Simulation summary

YBi₃O₆ (R3̄), temperature: 300 by PET-MAD, anharmonic (SCPH), static frequency at 300 K, on a structure that the potential relaxed and DFT didn't -> static SCPH frequency of the lowest zone-center optical mode at 300 K using an MLIP 43 cm^-1
Bi4Sb2S9 (C2/c), (11-2) surface by the study of adsorption in HSE06 (starting from r²SCAN+rVV10's structures) -> energy of adsorption of CO from the Heyd–Scuseria–Ernzerhof (HSE06) functional -0.05 eV
BiIn₁₂Sb₃O₂₈ (C2/m) by HSE06 -> computed E_gap with SO coupling 2.07 eV, calculated density 7.41 g/cm3, formation energy with respect to competing phases 87 meV/atom
SrNiF₄ (Cmc2₁) by r2SCAN -> heat of formation -3.24 eV per atom
GeSi₃Te₄ (Pm3̄m) by r²SCAN+rVV10 -> bulk elastic modulus 54 GPa
SrMg₅Ge₂ (Immm) by LDA -> bulk elastic modulus 48 GPa
Sr4CuFe3O12 (P4/mmm) by r²SCAN+U -> cell volume per atom 11.3 Å3/atom
TaMoN (P4/nmm) by revTPSS -> computed band-gap energy 0.00 eV
MgHf₃N (Cmcm), interstitial chlorine atom (Clᵢ) by r2SCAN -> binding energy of a single interstitial Cl atom 0.39 eV, lattice volume expansion due to a single chlorine interstitial 16.6 Å^3, change in total magnetization of the cell upon insertion of one Cl atom 0.00 μB
Cd8Zn23CrTe32 (P-42m) by HSE06 -> computed band-gap energy 1.21 eV
K₄HfS₄ (P4₂/nmc) by r²SCAN+rVV10 -> cell volume per atom 30.5 Å3/atom
La₆Ga₁₁TaO₂₈(112̄) (C2) by r²SCAN+rVV10 -> electron affinity at the semilocal level 2.49 eV, semi-local DFT ionization potential (IP) 6.73 eV
Ag16BiGa8Al7Te32 (I-4) by r²SCAN+rVV10 -> heat of formation -0.32 eV per atom
V₅Ga₂C₃ (R3̄m), dilute H impurity by r2SCAN -> heat of solution of hydrogen on the carbon sublattice 0.15 eV, enthalpy of solution of H substituting for C at the solubility limit 0.37 eV, H_C defect relaxation volume ΔV_rel -2.0 Å^3
Cs₁₆SrHg₇I₈Br₂₄ (Cm) by HSEsol -> magnetic moment 0.00 Bohr magnetons per atom
Sc2MgN (P63/mmc) by PBEsol -> calculated density 3.05 g/cm3, formation energy with respect to competing phases 30 meV/atom, DOS at the Fermi level 1.01 per eV per atom
Cu2MgSiTe4 (I-4) by r²SCAN+rVV10 -> calculated density 5.22 g/cm3, formation energy with respect to competing phases 39 meV/atom, E_coh per atom 3.42 eV per atom
LiCuIn₂Te₄ (I4̄) by r2SCAN -> lowest formation energy of an AB + BA antisite defect pair -0.03 eV
MgTa₂O₆ (Pbcn) by PBE0 -> computed band-gap energy 6.60 eV; vs measured: MgTa2O6 (P42/mnm): optical gap = 4.28 eV (at an unstated temperature, from the absorption edge in transmission, on a single crystal)
RbMo3Se3 (P63/m), (10-10) surface by the study of adsorption in HSE06+D4 (starting from r²SCAN's structures) (remark: at this coverage) -> energy of adsorption of hydrogen from D4-corrected HSE06 0.98 eV, OH adsorption energy (HSE06+D4) 0.65 eV, HSE06-D4 adsorption energy of H relative to that of OH 0.33 eV
Be3N2 (P63/mmc) by r²SCAN+rVV10 -> cell volume per atom 6.8 Å3/atom; vs measured: Be3N2 (Ia-3): volume = 6.75 Å³/atom (diffraction)
Hf₂AsTe₂ (R3̄m) by PBEsol -> heat of formation -0.93 eV per atom
FeCo₂B(001) (Pnma) by r2SCAN -> surface energy 2.66 J m-2
LaPt₂Al₃ (C2/m) by r2SCAN -> computed band-gap energy 0.00 eV
KLa₁₂Ag₃Ge₄S₂₈ (P3) by r²SCANh -> cell volume per atom 23.4 Å3/atom
Ra₃SiO (Pnma) by HSE06 -> cell volume per atom 33.9 Å3/atom
SrAlAs (Pnma) by r2SCAN -> magnetic moment 0.00 Bohr magnetons per atom
TbAsTe (Pnma) by r²SCAN, for its lowest face -> specific surface energy 0.22 J m-2, work function 5.70 eV
Ag₂HgGeTe₃S (Cm) by HSE06 -> magnetic moment 0.00 Bohr magnetons per atom
Cu2MgSiSe2S2 (C2) by HSE06 with spin-orbit coupling where it matters, averaged at 300 K, over all directions -> avg. mh* at the HSE06 level 1.07 m_e
V₂₀PdSi₄C₇(221) (Cmm2) by r2SCAN -> surface energy 2.61 J m-2
Ti₃FeNi₁₂ (P6̄m2) by r2SCAN -> maximum magnetic moment on an individual atom 3.35 μB, volume magnetization μ0M 0.35 T, modulus of the electron spin polarization P(EF) 74 %, lowest energy among non-FM spin configurations, referenced to FM 16 meV per magnetic atom